- SnAl2La6 in Immm: DFT-r2SCAN E_form -0.4 eV per atom
- elemental nitrogen in R-3c: r²SCAN+rVV10 E_form 0.0 eV per atom
- CeSr2Rb3O6 in C2/m: DFT-r2SCAN E_form -2.4 eV per atom
- PtCuZn2 in P4/mmm: DFT-r2SCAN E_form -0.4 eV per atom
- KMoO2F3 in Imma: DFT-r2SCAN E_form -2.7 eV per atom
- RhLaSe in P3m1: DFT-r2SCAN E_form -1.4 eV per atom
- 5M martensite GaMnNi2: DFT-r2SCAN E_form -0.4 eV per atom [experimental value: GaMnNi2 (Fm-3m): formation enthalpy -119.2 kJ/mol (298 K, direct reaction calorimetry)]
- ZnPt3Ca2Ge4 in P-4m2: DFT-r2SCAN E_form -0.7 eV per atom
- Na2Ni(CN)4·3H2O in P-1: r²SCAN+rVV10 E_form -0.6 eV per atom
- C5H6N2 in P212121: r²SCAN+rVV10 E_form -0.1 eV per atom
- PaHg3S2Cl6 in C2/m: r²SCAN+rVV10 E_form -1.2 eV per atom
- Zn8AgCu4 in I4/mmm: DFT-r2SCAN E_form -0.1 eV per atom
- IrRh12Mn3 in P4/mmm: DFT-r2SCAN E_form -0.2 eV per atom
- MgBiFrTe3 in P21/m: r²SCAN+rVV10 E_form -0.8 eV per atom
- Ga6IrSr in P4/mmm: DFT-r2SCAN E_form -0.5 eV per atom
- AlRhRuTi in F-43m: DFT-r2SCAN E_form -1.1 eV per atom